Calculated properties

CsGe4Nb16Te16 in #83 by r2SCAN+rVV10 => E_f -0.63 eV per atom
B33 ZrNi in Cmcm by r²SCAN => E_f -0.46 eV per atom [observed: formation enthalpy -0.503 eV/atom (powder, calorimetry)]
BBi3O9Te in #173 by r²SCAN => E_f -1.55 eV per atom
Sc2BeAs in Pmmn by PBEsol => E_f -0.68 eV per atom